* L12 MnNi3 (Pm-3m): DFT (PBE) magnetization M 1.18 μB/atom [experiment: saturation moment per atom 1.02 μB (Cu3Au type (L1_2))]
* La2Au4CdGe (R-3m, #166), +2.4% biaxial strain parallel to (10-10): DFT (PBEsol) (remark: doubtful: the k-mesh, or the interpolation on it, may be too coarse) near-Fermi-level density of states (DOS, window half-width ≈ 0.2 eV) 0.471 states/eV per atom
* NbSSe (P-3m1, #164), cell parameters taken from MoSSe: DFT-LDA near-Fermi-level density of states (DOS, window half-width ≈ 0.2 eV) 0.837 states/eV per atom
* CsAg2In2As3 (P-4m2), -0.75% biaxial strain in the (001) plane: DFT (PBEsol) volume 25.9 Å³ per atom
* B1 RbI: RPBE volume 56.5 Å³ per atom [experiment: volume 49.47 Å³/atom (diffraction)]
* AlNbO4 (Cmmm, #65), +0.8% biaxial strain parallel to (010): HSE06@PBE calculated Eg (direct) 3.408 eV
* ordered AlAs0.75Sb0.25 (Amm2, #38): DFT (PBEsol) (remark: without LO-TO splitting) ω_max(Γ) 371 cm⁻¹
* WMoS2Se2 (P3m1, #156), P = 0.5 GPa: PBE0@PBE calculated Eg (direct) 2.524 eV [experiment: WMoS2Se2 (alloy, P63/mmc): optical gap 1.74 eV (nanostructure, UV-Vis absorbance)]
* ordered In1.5Al0.5O3 (R-3, #148), R3 ordered phase, 12% dissimilar pairs: DFT (PBE) theoretical density 6.409 g/cm^3, mean distance to the closest neighbouring atom 2.054 angstrom, a-axis length 5.364 angstrom, cell parameter along the c axis 29.16 angstrom
* GaAlPSb (I-4m2): DFT (PBEsol) volume 24.3 Å³ per atom
* corundum-type In2O3 (R-3c, #167), [11-20] axis strained uniaxially by +0.75%: PET-OMat-S (machine-learned potential) volume 13.3 Å³ per atom [experiment: unstrained In2O3 (R-3c): volume 12.61 Å³/atom (diffraction)]
* SnCO4 (Cc), -1% biaxial strain in the (001) plane: HSE06@PBE calculated band gap 4.14 eV
* 3C-SiC, [001] axis strained uniaxially by -1%: non-SCC DFTB (tight binding) wavenumber of the lowest-lying optical phonon at the Brillouin zone centre (negative if imaginary) 770.2 cm⁻¹
* ZrOSe (P-4m2, #115): DFT (PBE) (remark: doubtful: it relaxed to a cell whose proportions differ from the given one's by over 8%) CBM effective mass 0.60 mₑ
* BaCaTi2O6 (P4/mmm, #123), +4.5% biaxial strain parallel to (110): DFT (r2SCAN) volume 12.9 Å³ per atom
* cubic AlP: DFT (PBE) (remark: without LO-TO splitting) ω_max(Γ) 427 cm⁻¹ [experiment: zone-centre TO phonon 440 cm⁻¹ (300 K)]
* rock-salt GeS (Fm-3m, #225): DFT (r2SCAN) theoretical density 4.445 g/cm^3, mean distance to the closest neighbouring atom 2.694 angstrom, a-axis length 5.388 angstrom, ⟨dNN⟩ (S site, 6-fold coordination) 2.694 angstrom [experiment: GeS (amorphous): density 3.31 g/cm³]
* In2GaBAs4 (Pm, #6): DFT (PBEsol) theoretical density 5.603 g/cm^3, mean distance to the closest neighbouring atom 2.315 angstrom, a-axis length 6.517 angstrom, b 3.939 angstrom, cell parameter along the c axis 7.041 angstrom, β (conventional cell) 90.03 °
* MoRuN2 (Pnnm): DFT (PBE) E_f 0.12 eV/atom
* HfWGe2Si2 (C2): DFT (PBEsol) near-Fermi-level density of states (DOS, window half-width ≈ 0.2 eV) 0.334 states/eV per atom
* BaZrS2 (R-3m, #166), [1-100] axis strained uniaxially by +0.75%: DFT (PBE) average transverse strain -0.249 %
* HfTi2SiO8 (P2/m, #10): PW91 calculated Eg (direct) 1.722 eV
* SiSe2 (Ibam, #72), cell parameters taken from SiS2: PBE+D3(BJ) wavenumber of the lowest-lying optical phonon at the Brillouin zone centre (negative if imaginary) 80.31 cm⁻¹, orientationally averaged electronic relative permittivity εr,∞ 6.700
* BaFe2P2 (I4/mmm, #139), P = 10 GPa: DFT (PBEsol) volume 16.0 Å³ per atom [experiment: BaFe2P2 (I4/mmm) at ambient pressure: volume 18.35 Å³/atom (diffraction)]
* osbornite (TiN), [001] axis strained uniaxially by -2%: MEAM (force field) volume 9.4 Å³ per atom [experiment: unstrained TiN (Fm-3m): volume 9.49 Å³/atom (diffraction)]
* cubic perovskite SrCoO3 (Pm-3m, #221), +2% biaxial strain parallel to (111): DFT (PBE) magnetization M 0.50 μB/atom [experiment: SrCoO3 (Pm-3m): net moment 0.5 μB/atom (on a bulk sample)]
* TaGaF5 (Immm, #71): PBE+D3(BJ) volume 20.5 Å³ per atom
* GeSi2O6 (C2), +2% uniaxial strain along [001], other dimensions held: DFT (PBEsol) (remark: doubtful) mh* (harmonic average over directions) 3.743 mₑ
* ordered Zr0.5Ti0.5O2 (C2, #5): DFT (PBE) volume 26.9 Å³ per atom
* ordered GeS0.25Se0.75 (Pm, #6), [001] axis strained uniaxially by +0.5%: rev-vdW-DF2 volume 22.9 Å³ per atom
* Mn6AgZnN2 (P4/mmm, #123): SevenNet-0 (machine-learned potential) second-order elastic constant C44 31.54 GPa
* ordered Hf0.5Zr0.5N (P4/mmm, #123), +3% biaxial (001) strain at constant perpendicular cell length: DFT (PBE) near-Fermi-level density of states (DOS, window half-width ≈ 0.2 eV) 0.334 states/eV per atom, average Fermi velocity 9.658 10⁵ m/s, strain energy 40.23 meV atom⁻¹, direction-averaged in-plane stress σip (positive for tension) 16.54 GPa